With GW (G₀W₀@PBEsol), we obtain for Zn2SnSiO6 (R3, rhombohedral) (shear strain of +3.38% between the [0001] and [1-100] directions) a theoretical Eg of 3.48 eV.
Calculations on Ga2TeSe (R3m, rhombohedral) with vdW-DF-C09 yield a theoretical Eg of 0.28 eV. Measurements on GaTe0.5Se0.5 (alloy, monoclinic, C2/m) find a band gap of 1.8 eV (nanostructure, photoluminescence).
Calculations on AlSb (F-43m, cubic) (-3% [111] uniaxial strain) with GW (G₀W₀@PBE) yield a theoretical Eg of 1.32 eV. Measurements on unstrained AlSb (F-43m) find a band gap of 1.6 eV.
With HSE06@PBE, we obtain for bridgmanite (MgSiO3) (Pnma, orthorhombic) a theoretical Eg of 7.83 eV. In the lab, MgSiO3 (enstatite, Pbca) shows a band gap of 8.8 eV (300 K, normal-incidence specular reflectance).